1. Ba3C (Cmme), same cell size and shape as Ba3O: PBEsol average DOS within approximately ±0.2 eV of the Fermi level 1.120 states/eV per atom
2. Zr4FeNiSb2 (Pm), same cell size and shape as Zr4FeNiAs2: PBEsol average DOS within approximately ±0.2 eV of the Fermi level 0.788 states/eV per atom
3. Co2AgPd (P21/m), same cell size and shape as Co2NiPd: r2SCAN average DOS within approximately ±0.2 eV of the Fermi level 0.644 states/eV per atom, spin polarization near E_F -62.65 %, largest on-site spin moment 1.975 Bohr magnetons
4. TiMoRu2 (P4/mmm), (100) plane strained biaxially by -1.6%: TPSS (remark: doubtful: the average over energy may be far from the value at the Fermi level itself, and can even change the other way) average DOS within approximately ±0.2 eV of the Fermi level 0.742 states/eV per atom
5. CdP2 (cadmium diphosphide) (R3m): rSCAN average DOS within approximately ±0.2 eV of the Fermi level 0.106 states/eV per atom
6. La4CoBi2 (Cmmm): HSE06 average DOS within approximately ±0.2 eV of the Fermi level 0.559 states/eV per atom, energy per atom referenced to the I4/mmm structure 72.60 meV atom⁻¹
7. NbPd2Au (R-3m), same cell size and shape as VPd2Au: r2SCAN average DOS within approximately ±0.2 eV of the Fermi level 0.650 states/eV per atom, Fermi velocity averaged over the Fermi surface 5.916 10⁵ m/s, shear modulus (VRH average) 61.21 GPa, aggregate Young's modulus Y (VRH) 169.7 GPa, elastic modulus C11 336.9 GPa, elastic modulus C12 228.0 GPa
8. TaW5Nb (Fmm2): GAM average DOS within approximately ±0.2 eV of the Fermi level 0.434 states/eV per atom
9. Hf6CuTeSe (P-6): r2SCAN average DOS within approximately ±0.2 eV of the Fermi level 0.453 states/eV per atom
10. In3AlN2As2 (Pm), same cell size and shape as Ga3AlN2As2: HSE06 average DOS within approximately ±0.2 eV of the Fermi level 0.085 states/eV per atom
11. Ti4VIn3 (I4/mmm), +2% uniaxial strain along [100]: SG4 average DOS within approximately ±0.2 eV of the Fermi level 0.631 states/eV per atom, E(ε) − E(0) 2.158 meV atom⁻¹, longitudinal stress in uniaxial tension (+) or compression (−) 2.045 GPa
12. Sr2Pd4As3 (I-4m2), at a pressure of 2 GPa: LDA average DOS within approximately ±0.2 eV of the Fermi level 0.468 states/eV per atom
13. Zr6CuSn (Pm-3), uniaxial [111] strain of +1%: r2SCAN average DOS within approximately ±0.2 eV of the Fermi level 0.688 states/eV per atom, E(ε) − E(0) 0.774 meV atom⁻¹, longitudinal stress in uniaxial tension (+) or compression (−) 1.204 GPa
14. HgSiSe (P3m1), at a pressure of 1 GPa: PBEsol average DOS within approximately ±0.2 eV of the Fermi level 0.299 states/eV per atom, Fermi velocity averaged over the Fermi surface 8.350 10⁵ m/s
15. TiZrS2Se2 (P-3m1): rev-vdW-DF2 average DOS within approximately ±0.2 eV of the Fermi level 0.276 states/eV per atom, shear modulus (VRH average) 26.23 GPa, aggregate Young's modulus Y (VRH) 63.80 GPa, elastic modulus C11 118.2 GPa, elastic modulus C12 23.73 GPa, elastic modulus C13 12.19 GPa
16. MgCu2O3 (Cmmm): HSE06 average DOS within approximately ±0.2 eV of the Fermi level 0.281 states/eV per atom
17. La2Ir3RhGe4 (P-4m2), at a pressure of 20 GPa: BLYP (remark: doubtful: the k-mesh, or the interpolation on it, may be too coarse) average DOS within approximately ±0.2 eV of the Fermi level 0.530 states/eV per atom
18. Y6PdIn2 (P-62m), [1-100]–[11-20] shear strain: +1.2%: TASK average DOS within approximately ±0.2 eV of the Fermi level 1.086 states/eV per atom
19. Co2Ni3Al4 (Pmmm): r2SCAN average DOS within approximately ±0.2 eV of the Fermi level 0.668 states/eV per atom, spin polarization near E_F -48.96 %, largest on-site spin moment 2.015 Bohr magnetons
20. L12 ScIr3: r2SCAN+SOC average DOS within approximately ±0.2 eV of the Fermi level 0.992 states/eV per atom
21. Ti2NbAl5 (I4/mmm), [100]–[001] shear strain: +2.25%: PBEsol average DOS within approximately ±0.2 eV of the Fermi level 0.628 states/eV per atom, E(ε) − E(0) 2.763 meV atom⁻¹, shear stress component 2.495 GPa
22. NbW7 (P4/mmm): LAK average DOS within approximately ±0.2 eV of the Fermi level 0.312 states/eV per atom
23. YReNi4 (F-43m), same cell size and shape as YMnNi4: PBEsol average DOS within approximately ±0.2 eV of the Fermi level 1.255 states/eV per atom, spin polarization near E_F -1.60 %, largest on-site spin moment 1.373 Bohr magnetons
24. PdCoNiAuIn6 (Pm), biaxially strained by +3% in the (001) plane, cell otherwise fixed: PBEsol average DOS within approximately ±0.2 eV of the Fermi level 0.376 states/eV per atom, average in-plane normal stress (+ tensile, − compressive) 6.177 GPa
25. Sr2PtAl (R3m): MS-PBEl average DOS within approximately ±0.2 eV of the Fermi level 0.816 states/eV per atom, Fermi velocity averaged over the Fermi surface 4.330 10⁵ m/s
26. epsilon-Fe3Ge, uniaxial [0001] strain of +1.2%: r2SCAN-L average DOS within approximately ±0.2 eV of the Fermi level 0.527 states/eV per atom, spin polarization near E_F -21.10 %, largest on-site spin moment 2.261 Bohr magnetons; vs experimental value: unstrained Fe3Ge (hexagonal kagome, Mn3Sn type, P63/mmc): ordered moment = 2 μB (for Fe)
27. Ti2MoPt (P4/mmm): rVV10 average DOS within approximately ±0.2 eV of the Fermi level 0.708 states/eV per atom, Fermi velocity averaged over the Fermi surface 3.276 10⁵ m/s
28. PdAu4Ag3 (I4/mmm): r2SCAN average DOS within approximately ±0.2 eV of the Fermi level 0.298 states/eV per atom
29. La4Ru4AlGa (C2), (100) plane strained biaxially by -1.2%: r2SCAN average DOS within approximately ±0.2 eV of the Fermi level 0.485 states/eV per atom, E(ε) − E(0) 1.958 meV atom⁻¹, average in-plane normal stress (+ tensile, − compressive) -1.073 GPa
30. ordered ZnGa0.5Al0.5 (C2/m), (001) plane strained biaxially by -1.2%: r2SCAN (remark: doubtful: the k-mesh, or the interpolation on it, may be too coarse) average DOS within approximately ±0.2 eV of the Fermi level 0.258 states/eV per atom, Fermi velocity averaged over the Fermi surface 14.90 10⁵ m/s
31. Co5Ni (Cmmm): PBEsol average DOS within approximately ±0.2 eV of the Fermi level 1.117 states/eV per atom, spin polarization near E_F -73.21 %, largest on-site spin moment 1.631 Bohr magnetons
32. CoPtCu2Al4 (P4mm): HSE03 average DOS within approximately ±0.2 eV of the Fermi level 0.250 states/eV per atom, spin polarization near E_F -19.00 %, largest on-site spin moment 1.280 Bohr magnetons